First-principles data

Formula; Symmetry; Case; Theory; Result; experiment
CaMgO6Sn2; Imm2; -; MGGAC; mean electron effective mass 0.33 m_e; -
CaCu2S4Si; I-42m; -; PET-OMAD-S (machine-learned potential); formation energy -0.9 eV/atom; -
B3AlP2As2; R3m; -; r2SCAN; "density 3.837 g/cm³; mean distance to the nearest neighbour 2.074 Å; lattice constant a 3.424 Å; lattice constant c 34.68 Å; mean distance from the B site to its 4 nearest neighbours 2.067 Å"; -
AgCu2Ni; Pmm2; -; PBEsol; phonon-limited resistivity at 300 K 3 μΩ cm; -
AlBSb2; Pmn21; -; HSE06; computed band gap 0.5 eV; -
BaGaIrTi; F-43m; -; SevenNet-l3i5 (machine-learned potential); volume 19 Å³/atom; -
Bi2S3 (bismuth sulfide); R-3c; uniaxial strain ε = +1.6% along [0001]; AM05; volume 28 Å³/atom; unstrained Bi2S3 (Pnma): volume 25.36 Å³/atom (diffraction)
MnSiO3 (manganese metasilicate); R-3; -; OFR2; largest spin moment on one atom 4.411 μB; -